DFT results

Within PBEsol, Ti3MoN2 (Imm2) (+1.5% uniaxial strain along [010]) is found to have a calculated E_g of 0.00 eV. As measured, unstrained Mg2Si (antifluorite, Fm-3m) has a band gap of 0.77 eV (0 K). Within HSE06, magnesium silicide (Mg2Si) (Fm-3m, #225) (on the lattice of Mg2Ge) is found to have a calculated E_g of 0.62 eV. TiSi2O6 (C2) (+2% biaxial strain in the (100) plane) was studied in HSE06+D3(BJ)-ATM, where its calculated E_g equals 6.04 eV. Measurements on unstrained Ge2SSe (alloy, Pnma) find a band gap of 1.38 eV (polarised absorption and photoreflectance). Ge2SSe (Pmn2_1, #31) (-0.5% uniaxial strain along [100]) was studied in HSE06@PBE, where its calculated E_g equals 1.32 eV.